Calculated properties

- AlRh (space group P3m1): MACE-MPA-0 (machine-learned potential) formation energy -0.41 eV/atom; vs measured: AlRh (Pm-3m): formation enthalpy = -212.7 kJ/mol (powder, direct synthesis calorimetry)
- Hf2Si (space group I4/mcm): DFT-LDA formation energy -0.79 eV/atom; vs measured: formation enthalpy = -190 kJ/mol, or -0.65 eV/atom (298 K)
- Zn₂HgSSe₂ (space group I4̄m2): DFT (PBE) formation energy -0.56 eV/atom
- NbTiN2 (space group P-6m2): MACE-MPA-0 (machine-learned potential) formation energy -1.43 eV/atom
- Al₄PN₃ (space group R3m): DFT (PBEsol) formation energy -1.03 eV/atom
- CuIrW₂ (space group Pmm2): DFT (PBE) (remark: doubtful: it includes the strain energy of another functional's geometry) formation energy 0.03 eV/atom
- HfTiN2 (space group R-3m): vdW-DF-cx (remark: doubtful: it includes the strain energy of another functional's geometry) formation energy -2.16 eV/atom
- ordered W₀.₈₇₅Mo₀.₁₂₅ (space group P4̄m2): r2SCAN meta-GGA formation energy 0.11 eV/atom